First-principles data

DFT-PBE predicts that the (001) surface of Hf2TiC3 (Immm) (14.3 Å film) has a theoretical electronic band gap of 0.00 eV.
As measured, PbO (P4/nmm) has a band gap of 1.9 eV (tetragonal alpha-PbO, optical measurement). DFT (LDA) gives litharge (PbO) a theoretical electronic band gap of 1.25 eV.
DFT-PBEsol gives the (100) face of CuV2O6 (No. 2) (13.8 Å thick film) a theoretical electronic band gap of 0.46 eV.
When bulk Pb (Fm-3m) is measured, the band gap is 0 eV (a metal, no gap). DFT-PBEsol predicts that the (10-10) surface of hcp Pb (P63/mmc) (9.0 Å film) has a theoretical electronic band gap of 0.00 eV.
HSE06@PBE gives the (100) surface of GaAl4As5 (Imm2) (6.1 Å film) a theoretical electronic band gap of 0.92 eV.
DFT-PBEsol predicts that Co3Ir (No. 194) has a theoretical electronic band gap of 0.00 eV.
DFT-PBE predicts that NaLaO2 (No. 166) has a theoretical electronic band gap of 4.06 eV.
As measured, CdCl2 (phase not stated) has a band gap of 6.7 eV (35 K, approximate, onset of interband transition above exciton peak, reflectance). PBE+D3 predicts that CdCl2 (No. 115) has a theoretical electronic band gap of 2.95 eV.
hybrid DFT (HSE06) predicts that Cs2InBiBr5Cl (No. 107) has a theoretical electronic band gap of 1.36 eV.
HSE06@PBE predicts that HfZr2N4 (No. 122) has a theoretical electronic band gap of 2.71 eV.
HSE06@PBE gives MgCd3O4 (Pm) a theoretical electronic band gap of 1.62 eV.
GW (G₀W₀@PBE) predicts that ilmenite-type LiAsO3 has a theoretical electronic band gap of 5.68 eV.
HSEsol predicts that a (001)-oriented film of SiO2 (thickness: approx. 9 Å) has a theoretical electronic band gap of 5.20 eV.
PBE0@PBE predicts that AgPS3 (No. 12) has a theoretical electronic band gap of 3.22 eV.
HSE06@PBE gives the (100) face of LiGaSSe (No. 31) (7.8 Å thick film) a theoretical electronic band gap of 3.12 eV.
GLLB-SC predicts that Cd3SSe2 (No. 8) has a theoretical electronic band gap of 1.69 eV.
GW (G₀W₀@PBEsol) predicts that Si2GeO6 (No. 5) has a theoretical electronic band gap of 7.82 eV.
DFT-PBE gives ordered Al0.75Ga0.25P0.125As0.875 (No. 8) a theoretical electronic band gap of 1.43 eV.
HSE06@PBE gives Al12P9SbAs2 (No. 8) a theoretical electronic band gap of 1.62 eV.
revPBE predicts that ordered Cd0.5Zn0.5Te (No. 115) has a theoretical electronic band gap of 0.75 eV.
optB88-vdW gives the (100) surface of RuNi3 (Pmmn) (4.1 Å film) a theoretical electronic band gap of 0.00 eV.
WC predicts that VTaC2 (No. 174) has a theoretical electronic band gap of 0.00 eV.
PBE+D3(BJ) predicts that TeCrO6 (Pm) has a theoretical electronic band gap of 0.90 eV.
DFT (LDA) gives a sheet of InGaSeTe (Cm) (1 layer) a theoretical electronic band gap of 1.19 eV.